With DD-r2SCANH with spin-orbit coupling, we obtain for β-gallia a calculated bandgap of 5.50 eV. Measurements on it find a band gap of 4.6 eV (β).
Calculations on TaW4Pb in P4/nmm with r2SCAN yield a calculated bandgap of 0.00 eV.
With HSE06, we obtain for ordered K0.5Na0.5AlTeS in C2/c a calculated bandgap of 2.93 eV.
With HSE06, we obtain for Ba3PS in P3m1 a calculated bandgap of 0.00 eV.
Calculations on ordered In0.25Al0.75Sb in I-42m with DD-r2SCANH with spin-orbit coupling yield a calculated bandgap of 1.47 eV.
With HSE06, we obtain for BaCN2 (barium cyanamide) in R3c a calculated bandgap of 3.83 eV.
Calculations on YAu3Zn2 in Pmmn with r2SCAN yield a calculated bandgap of 0.00 eV.
Calculations on Ba2InSb2F in P212121 with HSE06 yield a calculated bandgap of 1.55 eV.
Calculations on Cd3BeO4 in Pmn21 with G0W0 with spin-orbit coupling yield a calculated bandgap of 1.99 eV.
Calculations on Rb2Sr2TiNb2O10 in Ccc2 with r2SCAN yield a calculated bandgap of 2.08 eV.
Calculations on Bi14O16(SO2)(SO4)4 in C2 with r2SCAN+rVV10 yield a calculated bandgap of 1.30 eV.
With PBE0, we obtain for cubic YOF in F-43m a calculated bandgap of 8.32 eV. When YOF (R-3m) is measured, the band gap is 7.2 eV (powder).
Calculations on Ca4HfO6 in R-3c with HSE06 yield a calculated bandgap of 5.41 eV.
With HSE06 with spin-orbit coupling, we obtain for In3BiSe in P21/m a calculated bandgap of 0.00 eV.
Calculations on Sc2TeSe2 in Fddd with r2SCAN+rVV10 yield a calculated bandgap of 0.34 eV.
Calculations on Sr2BeSiF2 in P63/mmc with HSE06 yield a calculated bandgap of 1.01 eV.
Calculations on realgar (arsenic(II) sulfide) with HSE06 yield a calculated bandgap of 2.55 eV. Measurements on it find a band gap of 2.5 eV (realgar).
Calculations on Ba3BeO3(O2) in P21/m with r2SCAN yield a calculated bandgap of 2.81 eV.
Calculations on AlCrO3 in P63/mmc with HSE06 yield a calculated bandgap of 5.10 eV.
Calculations on Ga4GeSb2Se in I-42m with HSE06 yield a calculated bandgap of 0.72 eV.
With G0W0 with spin-orbit coupling, we obtain for Li2Ca2MgSn2Te6 in R-3m a calculated bandgap of 1.46 eV.
Calculations on Ta2Mo3Te10 in C2/m with HSE06 yield a calculated bandgap of 0.00 eV.
With HSE06, we obtain for LaTeI in Pnma a calculated bandgap of 2.18 eV.
Calculations on NaCaSbTe3 in Cm with HSE06 with spin-orbit coupling yield a calculated bandgap of 1.25 eV.